r2SCAN run on hexagonal Zr2N2S [P6_3/mmc, hexagonal] finished: volume = 14.6 Å³/atom [measured: volume = 14.47 Å³/atom (diffraction)]
PBEsol run on trigonal MgHg3Zn2S6 [P3m1, trigonal], uniaxial [0001] strain of -2.25% finished: volume = 22.7 Å³/atom
PBEsol run on tetragonal Sr2MnSnO6 [I4/m, tetragonal] finished: electron effective mass = 0.89 m_e
AM05 run on Sc2Sb2S3Te2Se, sheet finished: electron effective mass = 0.61 m_e
PBEsol run on hexagonal ZrCo6Ge6 [P6/mmm, hexagonal] finished: formation energy = -0.42 eV/atom
PBEsol run on NiBrI, 2D sheet finished: theoretical band gap = 0.15 eV
PET-OMat-S (machine-learned potential) run on tetragonal Hf2ZrC3 [I4/mmm, tetragonal] finished: volume = 12.7 Å³/atom
LDA run on tetragonal Sr2PbTiO6 [P4mm, tetragonal] (remark: doubtful: it relaxed to a cell whose proportions differ from the given one's by over 8%) finished: volume = 13.6 Å³/atom
PBEsol run on hcp magnesium [P6_3/mmc, hexagonal] finished: volume = 22.5 Å³/atom [measured: volume = 23.79 Å³/atom (diffraction)]
revTPSS run on rhombohedral Hf3ZrC4 [R-3m, rhombohedral], uniaxial [0001] strain of -2.25% finished: theoretical band gap = 0.00 eV
MS2 run on cubic CaTi2ZrO6 [Fm-3m, cubic] finished: theoretical band gap = 0.00 eV
PET-OMAD-S (machine-learned potential) run on La2RuAlO6 [P4/mmm], at 4 GPa finished: volume = 11.3 Å³/atom
PET-OMat-S (machine-learned potential) run on monoclinic WAl4 [Cm, monoclinic], under biaxial strain of +0.5% in the (010) plane finished: energy relative to the unstrained cell = 0.630 meV/atom, mean in-plane stress, positive in tension = 1.240 GPa
HSEsol run on RuNiSi2 [Pmn21] finished: theoretical band gap = 0.41 eV
r2SCAN run on monoclinic MoSeTe [Pm, monoclinic], under biaxial strain of +0.8% in the (001) plane finished: theoretical band gap = 0.66 eV
HSE06 run on hexagonal Sc2GaAlO6 [P-6m2, hexagonal], uniaxial [0001] strain of +1.6% finished: theoretical band gap = 4.92 eV
PBEsol run on Co4PtNi2Al [R-3m] finished: density of states within about 0.2 eV of the Fermi level = 1.375 states/eV per atom, spin polarisation near the Fermi level = -68.38 %, largest spin moment on one atom = 1.408 μB
PBEsol run on monoclinic TaNbO5 [Pm, monoclinic], under biaxial strain of +1% in the (001) plane finished: theoretical smallest direct gap = 2.163 eV
PBE+D3(BJ) run on MgCdTe2 [P-4m2], +2.4% uniaxial strain along [001], other dimensions held finished: lowest optical phonon at the zone centre (negative if imaginary) = 41.83 cm⁻¹
r2SCAN run on Ti5SnC6 [C2/m] finished: formation energy = -0.52 eV/atom
PBEsol run on Na2Zn2CSe [P4mm] finished: formation energy = 0.00 eV/atom
r2SCAN run on MgSiS3, 2D sheet finished: density of states within about 0.2 eV of the Fermi level = 0.321 states/eV per atom
PBE run on rhombohedral Ni3Cu3Sn2 [R-3m, rhombohedral], under an applied pressure of 5 GPa finished: lattice constant a = 4.204 Å, lattice constant c = 20.85 Å, density = 9.430 g/cm³, mean distance to the nearest neighbour = 2.564 Å, shortest distance from Sn to its first shell of neighbours = 2.558 Å, longest distance from Sn to its first shell of neighbours = 3.016 Å
WC run on hcp Hf [P63/mmc] finished: density of states within about 0.2 eV of the Fermi level = 0.801 states/eV per atom, mean Fermi velocity = 3.926 10⁵ m/s, Drude plasma energy (mean over directions) = 4.233 eV, Drude plasma energy (in the basal plane) = 4.152 eV, Drude plasma energy (along c) = 4.390 eV, resistivity times mean free path, ρλ (mean over directions) = 13.65 10⁻¹⁶ Ω m²